Simulation summary

compound  space group  case  method  remark  result  measured
rhombohedral Nb3Ta2TiC3  R3  point defect N_i^{0}, 36-site supercell  r2SCAN  -  near-Fermi-level density of states (DOS, window half-width ≈ 0.4 eV) 0.397 states/eV per atom  -
tetragonal Mn2LaBSi2  P4/mmm  point defect Sn_Si, 1-in-8 replacement  HISS  -  near-Fermi-level density of states (DOS, window half-width ≈ 0.4 eV) 0.215 states/eV per atom; spin polarization ratio near the Fermi energy 49.67 %; cell spin magnetic moment 9.157 μB; maximum spin magnetic moment on a single atom 1.600 μB  -
triclinic Al3Au8La3  P-1  -  HISS  -  near-Fermi-level density of states (DOS, window half-width ≈ 0.4 eV) 0.400 states/eV per atom  -
orthorhombic CoTi3Si2  Pnnm  -  r2SCAN  -  near-Fermi-level density of states (DOS, window half-width ≈ 0.4 eV) 0.721 states/eV per atom  -
MnPdTe  R3m  Fe substituting for Mn, 1 in 8  PBEsol  -  near-Fermi-level density of states (DOS, window half-width ≈ 0.4 eV) 0.370 states/eV per atom; spin polarization ratio near the Fermi energy 36.35 %; cell spin magnetic moment 1.124 μB; maximum spin magnetic moment on a single atom 4.185 μB  -
tetragonal IrCoLaGe2  I-4m2  point defect Co_Ge^{0}, 25-site supercell  r2SCAN  doubtful  near-Fermi-level density of states (DOS, window half-width ≈ 0.4 eV) 0.577 states/eV per atom; spin polarization ratio near the Fermi energy -9.04 %; cell spin magnetic moment 2.38 μB; maximum spin magnetic moment on a single atom 1.978 μB  -
tetragonal In2AgMnTe4  I-42m  -  r2SCAN  -  near-Fermi-level density of states (DOS, window half-width ≈ 0.4 eV) 0.329 states/eV per atom; spin polarization ratio near the Fermi energy -42.63 %; maximum spin magnetic moment on a single atom 4.379 μB  -
trigonal WNbSi3C5  P3m1  point defect Cu_i^{0}, 40-site supercell  BEEF-vdW  doubtful: the cells may differ in a second way, such as a distortion that only some of them made, so their differences needn't come from the stated change  near-Fermi-level density of states (DOS, window half-width ≈ 0.4 eV) 0.220 states/eV per atom  -
monoclinic SnRuLa4  C2/c  point defect Ca_La (next to 8 La, 2 Ru and 2 Sn), 1-in-16 replacement  HSE06  doubtful: the cells may differ in a second way, such as a distortion that only some of them made, so their differences needn't come from the stated change  near-Fermi-level density of states (DOS, window half-width ≈ 0.4 eV) 0.708 states/eV per atom  -
cubic ordered Zr3In0.5Al0.5  Pm-3  point defect Va_In^{0}, 32-site supercell  PBEsol+D3(BJ)  -  near-Fermi-level density of states (DOS, window half-width ≈ 0.4 eV) 1.091 states/eV per atom  -
tetragonal dicobalt boride  I4/mcm  -  HSE06  -  near-Fermi-level density of states (DOS, window half-width ≈ 0.4 eV) 0.236 states/eV per atom; spin polarization ratio near the Fermi energy -23.74 %; maximum spin magnetic moment on a single atom 1.673 μB  ordered moment 0.76 μB (tetragonal I4/mcm, for Co, magnetization)
cubic Ga7Hf  Fm-3m  point defect Pb_Ga (next to 12 Ga), 1-in-28 replacement  HSE06  -  near-Fermi-level density of states (DOS, window half-width ≈ 0.4 eV) 0.383 states/eV per atom  -
rhombohedral TaZrC2  R-3m  vanadium at the Zr position, 1-in-8 replacement  BEEF-vdW  -  near-Fermi-level density of states (DOS, window half-width ≈ 0.4 eV) 0.315 states/eV per atom  -
tetragonal Al3Zn4La2Si  P-4m2  -  HSE06  -  near-Fermi-level density of states (DOS, window half-width ≈ 0.4 eV) 0.234 states/eV per atom  -
monoclinic SnAg4Pd2Mg8Si  C2/m  -  MGGAC  -  near-Fermi-level density of states (DOS, window half-width ≈ 0.4 eV) 0.267 states/eV per atom  -
monoclinic Sc4PAsBi2  P2/m  -  LDA  -  near-Fermi-level density of states (DOS, window half-width ≈ 0.4 eV) 0.335 states/eV per atom  -